Formula	Symmetry	Case	Theory	Remark	Result	observed
Si2CN4	Aea2	-2% biaxial strain in the (001) plane	PBEsol	-	electron effective mass 0.88 m_0	-
tetragonal CuI	-	+2% strain along the [110] axis, no transverse cell relaxation	PBE+D3(BJ)	-	strain energy 0.896 meV/atom; uniaxial stress σ (positive in tension) 0.596 GPa	-
ordered AlAs$_{0.5}$P$_{0.5}$	R3m	+0.5% equibiaxial strain in (11-20)	GFN1-xTB (tight binding)	-	volume per atom 21.6 Å3/atom	-
wurtzite CdS	P63mc	+2% biaxial strain in the (10-10) plane	Stillinger-Weber (force field)	-	volume per atom 25.6 Å3/atom	unstrained CdS (P63mc): volume 25.12 Å³/atom (diffraction)
In2GaAlS6	R3	-	PBE	-	hole eff. mass (directional harmonic avg.) 0.672 m_0	-
Ge$_5$C$_3$	P-43m	-	PBEsol	doubtful	Voigt–Reuss–Hill shear modulus 96.25 GPa; Hill-averaged Young's modulus 233.9 GPa; C$_{44}$ 116.7 GPa; ν$_{VRH}$ 0.215; Vickers hardness predicted by an empirical model 14.53 GPa; longitudinal wave speed c$_L$ in a polycrystal 6.795 km/s	-
EuTiO3	Pm-3m	-1% uniaxial strain along [110]	PBE	-	ρ 6.823 g/cm3; average nearest-neighbor distance ⟨d$_{NN}$⟩ 2.118 Å; smallest first-neighbour distance of oxygen 1.957 Å; longest O–X distance (X = first-shell neighbor) 1.968 Å; average lateral strain 0.275 %	unstrained EuTiO3 (perovskite type, Pm-3m): density 6.952 g/cm³ (X-ray cell volume)
SnO2	P6222	-	HSE06@PBE	-	calculated direct gap E$_g$,dir 3.530 eV	SnO2 (P42/mnm): band gap 3.6 eV (300 K, optical)